Simulation summary

AgIO3 (space group Pca2_1, orthorhombic) was studied in AM05, where its volume per atom equals 16 A^3/atom. Experimentally, it has a volume of 15.94 Å³/atom (diffraction).
TaYbBa2O6 (space group Fm-3m, cubic) was studied in HSEsol, where its a-axis lattice constant equals 8.327 Å. In experiments on it, a = 8.39 Å (diffraction).
Within PBEsol, C54 TiSi2 (space group Fddd, orthorhombic) is found to have an a-axis lattice constant of 4.759 Å, a lattice parameter b of 8.179 Å and a cell length c of 8.502 Å. In experiments on it, a = 4.8, b = 8.27, c = 8.55 Å (quoted from Rosenkranz and Frommeyer, on the paper's own axes).
Within HSE06, CuFeS2 (space group I-42d) is found to have a volume per atom of 19 A^3/atom. Measurements on CuFeS2 (I-42d) find a volume of 18.22 Å³/atom (diffraction).
orthorhombic CaBr2 was studied in HSEsol, where its a-axis lattice constant equals 6.518 Å, its lattice parameter b equals 6.861 Å and its cell length c equals 4.316 Å. Experiment gives CaBr2 (Pnnm) a = 6.584, b = 6.871, c = 4.342 Å (diffraction, on the paper's own axes).
Within HSEsol, olivine-type Mg2GeSe4 is found to have a volume per atom of 23 A^3/atom.
Within r2SCAN0, SnHf2C MAX phase is found to have a heat of formation of -0.9 eV atom⁻¹.
Within HSEsol, Pt3Ta (space group P2_1/m, monoclinic) is found to have a volume per atom of 15 A^3/atom. Experiment gives it a volume of 15.35 Å³/atom (diffraction).
β-PbO2 (space group P42/mnm) was studied in optB86b-vdW, where its a-axis lattice constant equals 5.026 Å and its cell length c equals 3.445 Å. Experiment gives it a = 4.94, c = 3.36 Å (rutile type).
wurtzite GaN (geometry optimized with r2SCAN) was studied in AFQMC, where its cohesion energy equals 4.61 eV atom⁻¹. Experiment gives GaN (P63mc) a cohesive energy of 4.48 eV per atom (wurtzite).
Within PBEsol, YbKSiS4 (space group P2_1, monoclinic) is found to have a net magnetization of 0.1 μ_B/atom.
D8m Mo5Si3 was studied in BEEF-vdW, where its heat of formation equals -0.4 eV atom⁻¹. As measured, it has a formation enthalpy of -67 kcal/mol (tetragonal T1, 298 K).